{"compound": "LaAgCdSb2", "space_group": "P3m1", "method": "PBEsol", "remark": "without LO-TO splitting", "highest zone-center phonon [cm⁻¹]": 149}
{"compound": "Sn2MnO4", "space_group": "P42/mbc", "method": "r²SCAN", "remark": "not the ground state; without LO-TO splitting", "highest zone-center phonon [cm⁻¹]": 642}
{"compound": "Ta2CrFe", "space_group": "P4/mmm", "method": "HSE06", "remark": "doubtful; without LO-TO splitting", "highest zone-center phonon [cm⁻¹]": 279}
{"compound": "FePt2Ni", "space_group": "P4/mmm", "system": "-2.25% [001] uniaxial strain", "method": "MACE-MPA-0 (machine-learned potential)", "remark": "without LO-TO splitting", "highest zone-center phonon [cm⁻¹]": 216}
{"compound": "PtNi2Al", "space_group": "I-4m2", "method": "EAM (force field)", "remark": "without LO-TO splitting", "highest zone-center phonon [cm⁻¹]": 316}
{"compound": "Y2PdAg", "space_group": "Fm-3m", "method": "HSE06", "remark": "without LO-TO splitting", "highest zone-center phonon [cm⁻¹]": 165}
{"compound": "BaSr3Ni4Si4", "space_group": "I4mm", "system": "(100) plane strained biaxially by +1.5%", "method": "r²SCAN", "remark": "without LO-TO splitting", "highest zone-center phonon [cm⁻¹]": 355}
{"compound": "Cu2In", "space_group": "C2/c", "system": "+2.4% biaxial strain in the (010) plane", "method": "PBEsol", "remark": "without LO-TO splitting", "highest zone-center phonon [cm⁻¹]": 197}
{"compound": "calcium ferrite-type CaAl2O4", "method": "r2SCAN+D3(BJ)", "remark": "without LO-TO splitting", "highest zone-center phonon [cm⁻¹]": 802}
{"compound": "Pt2Zn2Sn", "space_group": "P-3m1", "method": "PBEsol", "remark": "without LO-TO splitting", "highest zone-center phonon [cm⁻¹]": 207}
{"compound": "Fr4ZnSb2", "space_group": "R-3m", "method": "HISS+SOC", "remark": "without LO-TO splitting", "highest zone-center phonon [cm⁻¹]": 279}
{"compound": "Sc2AlN3", "space_group": "I4/mmm", "system": "uniaxial ε_[001] = +2.25%, ε_⊥ = 0", "method": "GAM", "remark": "without LO-TO splitting", "highest zone-center phonon [cm⁻¹]": 655}
{"compound": "HgAlSI", "space_group": "P3m1", "method": "SevenNet-0 (machine-learned potential)", "remark": "doubtful: it relaxed to a cell whose proportions differ from the given one's by over 8%; without LO-TO splitting", "highest zone-center phonon [cm⁻¹]": 436}
{"compound": "wurtzite indium(III) phosphide", "space_group": "P63mc", "system": "-2.4% [11-20] uniaxial strain", "observed": "unstrained InP (zinc blende (B3), F-43m): highest zone-centre phonon 306.9 cm⁻¹ (confocal micro-Raman)", "method": "LDA", "remark": "without LO-TO splitting", "highest zone-center phonon [cm⁻¹]": 339}
{"compound": "Na2TlSbSe4", "space_group": "I-42m", "system": "lattice fixed to that of Na2TlPSe4", "method": "PBEsol", "remark": "without LO-TO splitting", "highest zone-center phonon [cm⁻¹]": 254}
{"compound": "Sr2PdAl", "space_group": "R3m", "method": "PBEsol", "remark": "without LO-TO splitting", "highest zone-center phonon [cm⁻¹]": 284}
{"compound": "potassium iodate", "space_group": "P63", "method": "r²SCAN", "remark": "without LO-TO splitting", "highest zone-center phonon [cm⁻¹]": 826}
{"compound": "Ba2SrCaTe4", "space_group": "P2/m", "method": "PET-MAD-S 1.6+D3(BJ) (machine-learned potential)", "remark": "without LO-TO splitting", "highest zone-center phonon [cm⁻¹]": 172}
{"compound": "indium monoselenide", "space_group": "C2/m", "system": "(100) plane strained biaxially by -0.75%", "observed": "unstrained InSe (gamma (layered), R3m): highest zone-centre phonon 227 cm⁻¹ (Raman)", "method": "r2SCAN+D3(BJ)", "remark": "doubtful: it relaxed to a cell whose proportions differ from the given one's by over 8%; without LO-TO splitting", "highest zone-center phonon [cm⁻¹]": 222}
{"compound": "Nb2Ru", "space_group": "P-3m1", "method": "r²SCAN", "remark": "without LO-TO splitting", "highest zone-center phonon [cm⁻¹]": 246}
{"compound": "AgCuSn", "space_group": "Cc", "method": "PBEsol", "remark": "without LO-TO splitting", "highest zone-center phonon [cm⁻¹]": 166}
{"compound": "LiGaSSe", "space_group": "I212121", "system": "(010) plane strained biaxially by -2%", "method": "SevenNet-0 (machine-learned potential)", "remark": "without LO-TO splitting", "highest zone-center phonon [cm⁻¹]": 309}
{"compound": "Fe2Ni2In", "space_group": "R-3m", "method": "PBEsol", "remark": "without LO-TO splitting", "highest zone-center phonon [cm⁻¹]": 245}
{"compound": "Ta6RuCo", "space_group": "Pm-3", "method": "PBEsol", "remark": "without LO-TO splitting", "highest zone-center phonon [cm⁻¹]": 274}
{"compound": "cadmium diarsenide", "space_group": "I4122", "method": "PET-OMat-S (machine-learned potential)", "remark": "without LO-TO splitting", "highest zone-center phonon [cm⁻¹]": 242}
{"compound": "W3S8O", "space_group": "Cmmm", "system": "P = 4 GPa", "method": "PBEsol", "remark": "without LO-TO splitting", "highest zone-center phonon [cm⁻¹]": 572}
{"compound": "H3OI", "space_group": "R3m", "system": "lattice fixed to that of H3OBr", "method": "SevenNet-0+D3(BJ) (machine-learned potential)", "remark": "without LO-TO splitting", "highest zone-center phonon [cm⁻¹]": 2850}
{"compound": "Sb4O2S2TeSe", "space_group": "Cm", "system": "-1% [010] uniaxial strain", "method": "PET-OMat-S+D3(BJ) (machine-learned potential)", "remark": "without LO-TO splitting", "highest zone-center phonon [cm⁻¹]": 588}
{"compound": "MgCd4S2Te3", "space_group": "R3m", "method": "MACE-MPA-0 (machine-learned potential)", "remark": "without LO-TO splitting", "highest zone-center phonon [cm⁻¹]": 319}
{"compound": "In2Ga2As3Sb", "space_group": "P3m1", "system": "P = 1 GPa", "method": "GAM", "remark": "without LO-TO splitting", "highest zone-center phonon [cm⁻¹]": 236}
{"compound": "NbV3Ni8", "space_group": "Immm", "method": "CHGNet 0.3.0 (machine-learned potential)", "remark": "without LO-TO splitting", "highest zone-center phonon [cm⁻¹]": 245}
{"compound": "Y3AlN", "space_group": "Pm-3m", "method": "LDA", "remark": "without LO-TO splitting", "highest zone-center phonon [cm⁻¹]": 443}